{"compound": "B2 ScIr", "space_group": "#221", "method": "r2SCAN+D4", "lattice parameter along the a axis [angstrom]": 3.201, "expt.": "a = 3.205 Å (CsCl type)"}
{"compound": "Cu3PS4", "space_group": "#31", "method": "MS2", "lattice parameter along the a axis [angstrom]": 7.210, "length of lattice vector b [angstrom]": 6.287, "unit-cell edge length c [angstrom]": 6.037, "expt.": "a = 7.289, b = 6.334, c = 6.083 Å (single crystal, 296 K, single-crystal XRD, on the paper's own axes)"}
{"compound": "diopside (CaMgSi2O6)", "space_group": "C2/c", "method": "PBE0", "lattice parameter along the a axis [angstrom]": 9.782, "length of lattice vector b [angstrom]": 8.938, "unit-cell edge length c [angstrom]": 5.269, "β [°]": 106.26, "expt.": "a = 9.747, b = 8.932, c = 5.249 Å (powder XRD, on the paper's own axes)"}
{"compound": "half-Heusler TiPtSn", "space_group": "F-43m", "method": "PBE0", "lattice parameter along the a axis [angstrom]": 6.166, "expt.": "a = 6.16 Å (diffraction)"}
{"compound": "Cs2CrO4", "space_group": "#62", "method": "rVV10", "lattice parameter along the a axis [angstrom]": 8.390, "length of lattice vector b [angstrom]": 6.281, "unit-cell edge length c [angstrom]": 11.163, "expt.": "a = 8.363, b = 6.226, c = 11.135 Å (diffraction, on the paper's own axes)"}
{"compound": "NaBrO3", "space_group": "#198", "method": "DFT-PBE", "lattice parameter along the a axis [angstrom]": 6.830, "expt.": "a = 6.72 Å (G0_1 (NaClO3 type), diffraction)"}
{"compound": "EuBiW2O9", "space_group": "#62", "method": "DFT-HSE06", "lattice parameter along the a axis [angstrom]": 32.442, "length of lattice vector b [angstrom]": 5.666, "unit-cell edge length c [angstrom]": 3.992, "expt.": "a = 32.295, b = 5.652, c = 3.985 Å (293 K, diffraction, on the paper's own axes)"}
{"compound": "TbB4", "space_group": "P4/mbm", "method": "DFT-r2SCAN", "lattice parameter along the a axis [angstrom]": 7.109, "expt.": "a = 7.118, c = 4.029 Å (tetragonal)"}
{"compound": "hexagonal ReB2", "method": "DFT-PBE", "lattice parameter along the a axis [angstrom]": 2.910, "unit-cell edge length c [angstrom]": 7.497, "expt.": "a = 2.899, c = 7.475 Å (powder, 300 K, X-ray diffraction)"}
{"compound": "yellow-phase CsSnI3", "space_group": "Pnma", "method": "MS2", "lattice parameter along the a axis [angstrom]": 10.610, "length of lattice vector b [angstrom]": 4.790, "unit-cell edge length c [angstrom]": 17.928, "expt.": "a = 10.35, b = 4.763, c = 17.684 Å (300 K, X-ray diffraction, on the paper's own axes)"}
{"compound": "spinel Tm2CdS4", "method": "rVV10", "lattice parameter along the a axis [angstrom]": 11.208, "expt.": "a = 11.085 Å (spinel)"}
{"compound": "half-Heusler DyNiSb", "method": "MS2", "lattice parameter along the a axis [angstrom]": 6.256, "expt.": "a = 6.308 Å (diffraction)"}
{"compound": "olivine LiMgPO4", "method": "r2SCANh", "lattice parameter along the a axis [angstrom]": 10.094, "length of lattice vector b [angstrom]": 5.876, "unit-cell edge length c [angstrom]": 4.667, "expt.": "a = 10.147, b = 5.909, c = 4.692 Å (diffraction, on the paper's own axes)"}
{"compound": "Mg7Si4O14(OH)2", "space_group": "#5", "method": "HSEsol", "lattice parameter along the a axis [angstrom]": 10.131, "length of lattice vector b [angstrom]": 11.525, "unit-cell edge length c [angstrom]": 5.632, "β [°]": 126.48}
{"compound": "BaZnOS", "space_group": "#63", "method": "DFT-HSE06", "lattice parameter along the a axis [angstrom]": 3.963, "length of lattice vector b [angstrom]": 12.921, "unit-cell edge length c [angstrom]": 6.121, "expt.": "a = 3.962, b = 12.854, c = 6.117 Å (240 K, diffraction, on the paper's own axes)"}
{"compound": "FeB-type ThSi", "method": "r2SCAN-L", "lattice parameter along the a axis [angstrom]": 7.957, "length of lattice vector b [angstrom]": 4.153, "unit-cell edge length c [angstrom]": 5.917, "expt.": "a = 7.88, b = 4.15, c = 5.89 Å (diffraction, on the paper's own axes)"}
{"compound": "LiCu3TiS4", "space_group": "P-43m", "method": "optB86b-vdW", "lattice parameter along the a axis [angstrom]": 5.462, "expt.": "a = 5.506 Å (single crystal, 293 K, single-crystal X-ray diffraction)"}
{"compound": "Pd(IO3)2", "space_group": "Pbca", "method": "revTPSS", "lattice parameter along the a axis [angstrom]": 5.979, "length of lattice vector b [angstrom]": 6.095, "unit-cell edge length c [angstrom]": 15.011, "expt.": "a = 5.839, b = 6.037, c = 15.071 Å (293 K, diffraction, on the paper's own axes)"}
{"compound": "Li2In2GeSe6", "space_group": "#9", "method": "PBE+D3", "lattice parameter along the a axis [angstrom]": 12.682, "length of lattice vector b [angstrom]": 7.363, "unit-cell edge length c [angstrom]": 12.652, "β [°]": 110.57, "expt.": "a = 12.723, b = 7.453, c = 12.67 Å (single crystal, 296 K, single-crystal diffraction, on the paper's own axes)"}
{"compound": "rhombohedral Bi2Te3", "method": "LAK", "lattice parameter along the a axis [angstrom]": 4.536, "unit-cell edge length c [angstrom]": 33.020, "expt.": "a = 4.383, c = 30.487 Å (tellurobismuthite, hexagonal axes)"}
{"compound": "V2CAs", "space_group": "#194", "method": "B3LYP", "lattice parameter along the a axis [angstrom]": 3.135, "unit-cell edge length c [angstrom]": 11.232, "expt.": "a = 3.11, c = 11.3 Å (MAX phase)"}
{"compound": "YAu2", "space_group": "#139", "method": "r2SCAN+D3", "lattice parameter along the a axis [angstrom]": 3.699, "unit-cell edge length c [angstrom]": 8.981, "expt.": "a = 3.691, c = 8.959 Å (MoSi2 type)"}
{"compound": "ZrSiO4", "space_group": "#141", "method": "rVV10", "lattice parameter along the a axis [angstrom]": 6.680, "unit-cell edge length c [angstrom]": 6.067, "expt.": "a = 6.61, c = 6 Å (zircon)"}
{"compound": "AgPd(IO3)3", "space_group": "#2", "method": "HSEsol", "lattice parameter along the a axis [angstrom]": 7.441, "length of lattice vector b [angstrom]": 8.040, "unit-cell edge length c [angstrom]": 8.248, "α [°]": 63.66, "β [°]": 77.73, "γ [°]": 82.91}